DFT results

Pt3Ag intermetallic (P4/mmm, #123); DFT-r2SCAN; volume 15.7 Å³/atom; vs observed: Pt3Ag (Pm-3m): volume 14.83 Å³/atom (diffraction)
Cu6AsN (Fm-3m, #225); PET-OMAD-S (machine-learned potential); energy of formation 0.44 eV/atom
Mn4SSeTe2 (R3m, #160), using the Zn4SSeTe2 cell parameters; DFT-PBEsol; net moment 2.28 μB/atom
barium triselenide (P-421m, #113), external pressure of 0.5 GPa; PET-MAD-S 1.6 (machine-learned potential); mean lattice thermal conductivity at 300 K 1.008 W/(m K); lattice thermal conductivity across the c axis at 300 K 1.017 W/(m K); lattice thermal conductivity along the c axis at 300 K 0.988 W/(m K); mean lattice thermal conductivity at 300 K with a single isotope of each element 1.012 W/(m K); vs observed: BaSe3 (P-421m) at ambient pressure: thermal conductivity 1.07 W/(m K) (polycrystal, 295 K, total thermal conductivity of a semiconductor)
Al2Ga3BP6 (Pmm2, #25); PET-MAD-S 1.6 (machine-learned potential); energy of formation -0.47 eV/atom
ordered PbSe0.25Te0.75 (Cmmm, #65); DFT-PBEsol; lowest optical phonon at the zone centre (negative if imaginary) 15.41 cm⁻¹; mean lattice thermal conductivity at 300 K 1.334 W/(m K); mean lattice thermal conductivity at 300 K with a single isotope of each element 1.337 W/(m K); vs observed: PbSe0.25Te0.75 (alloy, Fm-3m): thermal conductivity 1.25 W/(m K) (300 K, lattice part)
sodium hydrogen selenide (Amm2, #38); PBE0; computed band gap 3.56 eV
YInOSe2 (P4/nmm, #129); DFT-HSE06 (remark: without LO-TO splitting); top optical phonon 494 cm-1